r²SCAN+rVV10 run on Nb-Cu-Co compound NbCuCo (space group P63/mmc) finished: volume = 13.1 Å^3/atom
HSEsol run on In4SnSe4 (indium tin selenide) (space group Pa-3) finished: calculated E_g = 1.52 eV; vs lab value: band gap = 1.6 eV (powder, diffuse reflectance UV-visible spectroscopy)
r²SCAN+rVV10 run on NbW2Te6 (space group Cm) finished: formation energy per atom = -0.22 eV atom⁻¹
PBEsol run on CaBiSe2Br (space group C2/m), +0.75% biaxial strain in the (001) plane finished: electron effective mass m* = 0.26 m₀
GW (G0W0@r²SCAN) run on CdGaAlSe2TeS (space group P1), on the lattice of MgGaAlSe2TeS finished: calculated min. direct gap = 2.739 eV
r2SCAN run on Rh-In compound RhIn3 (space group P42/mnm), at 6 GPa finished: volume = 21.0 Å^3/atom
vdW-DF-C09 run on ordered Hf0.75Zr0.25O2 (space group P-4m2), -3% biaxial strain in the (001) plane, other dimensions held finished: hole effective mass (harmonic mean over directions) = 1.116 m₀
r²SCAN+D4 run on C7Br9N (space group Fdd2) finished: formation energy per atom = 0.08 eV atom⁻¹
rSCAN run on Ir7In (space group Fm-3m), on the lattice of Pt7In (remark: doubtful) finished: average DOS within approximately ±0.2 eV of the Fermi level = 0.787 states/eV per atom
HSE06+D3 run on C14H12Cl6Si2 (space group P-1), at 0.5 GPa finished: lattice parameter along the a axis = 6.301 Å, length of lattice vector b = 8.537 Å, cell parameter along the c axis = 9.361 Å, mass density = 1.687 g/cm3, mean distance to the closest neighbouring atom = 1.317 Å, smallest first-neighbour distance of hydrogen = 1.081 Å
PET-MAD-S 1.6 (machine-learned potential) run on Nb-W-Mo compound NbW5Mo (space group Fmm2) finished: formation energy per atom = -0.02 eV atom⁻¹
rev-vdW-DF2 run on Al2B5N4P3 (space group R3m) finished: calculated E_g = 0.00 eV
r2SCAN run on Cu2SnS2Te (space group Imm2) finished: volume = 22.6 Å^3/atom
PBEsol run on LaNiO6Cl (space group P312) (remark: not the ground state; doubtful) finished: electron effective mass m* = 1.92 m₀
PBEsol run on Hf3BN2 (space group Immm) finished: formation energy per atom = -1.58 eV atom⁻¹
rVV10 run on XeBr2 (space group I4/mmm) (remark: doubtful) finished: hole effective mass (harmonic mean over directions) = 2.670 m₀
r2SCAN run on AgCu2GaTe4 (silver copper gallium telluride) (space group Pmm2) finished: average DOS within approximately ±0.4 eV of the Fermi level = 0.569 states/eV per atom, energy per atom referenced to the I-42m atomic arrangement = 9.838 meV per atom
MACE-MPA-0 (machine-learned potential) run on Mg4Zn4S7Se (space group P3m1) finished: lowest zone-centre optic mode frequency (negative when imaginary) = 24.99 cm^-1
vdW-DF run on LiSbO3 (space group R-3c) finished: electron effective mass m* = 0.52 m₀
PET-OMat-S (machine-learned potential) run on NiPbH6 (nickel lead hydride) (space group R-3m) finished: formation energy per atom = 0.21 eV atom⁻¹
vdW-DF3-opt2 run on V3B2 (vanadium boride) (space group P4/mbm), +0.8% biaxial strain in the (001) plane finished: volume = 9.8 Å^3/atom; vs lab value: unstrained V3B2 (P4/mbm): volume = 10.02 Å³/atom (diffraction)
r2SCAN run on V-Ni compound VNi (space group P4/mmm) finished: formation energy per atom = -0.18 eV atom⁻¹
PBEsol run on Ta-Ru-Co-Al compound TaRuCoAl (space group Pmmm) finished: average DOS within approximately ±0.2 eV of the Fermi level = 0.608 states/eV per atom, ⟨v_F⟩ = 3.297 10⁵ m/s, spin polarization near the Fermi level = 38.66 %, G_VRH = 93.44 GPa, polycrystalline Young's modulus (Hill) = 246.8 GPa, maximum local spin moment = 0.624 μB
GFN1-xTB (tight binding) run on Pt-Al compound Pt7Al (space group Fm-3m), +1% uniaxial strain along [111] finished: E_strain = 0.150 meV per atom, uniaxial stress σ (positive in tension) = 0.474 GPa
r2SCAN run on Ti3Co3NiPtAl2 (space group Cm) finished: lattice parameter along the a axis = 12.65 Å, length of lattice vector b = 4.195 Å, cell parameter along the c axis = 5.215 Å, mass density = 7.836 g/cm3, mean distance to the closest neighbouring atom = 2.530 Å, conventional unit cell angle β = 105.8 degrees
HSE06 run on Ga2Al2NAs3 (space group Cm) finished: volume = 19.1 Å^3/atom
rVV10 run on CdSnS2 (cadmium tin sulfide) (space group Amm2) (remark: without LO-TO splitting) finished: ω_max(Γ) = 196 cm^-1
LDA run on TiS2 (space group R-3m), at 3 GPa finished: volume = 18.0 Å^3/atom; vs lab value: TiS2 (C2/m) at ambient pressure: volume = 39.12 Å³/atom (diffraction)
PBEsol run on Mn-Fe-Pt-Ni compound MnFePtNi (space group Pmmm), +1.5% biaxial strain in the (001) plane finished: magnetization M = 0.00 Bohr magnetons per atom
PBEsol run on Mo3RuCN (space group Imm2), -0.5% uniaxial strain along [100] finished: volume = 11.8 Å^3/atom
mBEEF run on U-Ru-Ga compound U2RuGa8 (space group P4/mmm), +1.6% uniaxial strain along [001] (remark: not the ground state; doubtful) finished: maximum local spin moment = 2.083 μB
MACE-MPA-0 (machine-learned potential) run on Ca-La-Ga compound CaLaGa4 (space group F-43m) finished: speed of sound (longitudinal, polycrystalline) = 3.811 km s⁻¹, transverse sound velocity v_t of the polycrystalline aggregate = 2.124 km s⁻¹, Debye temperature Θ_D from the average sound velocity = 254.1 K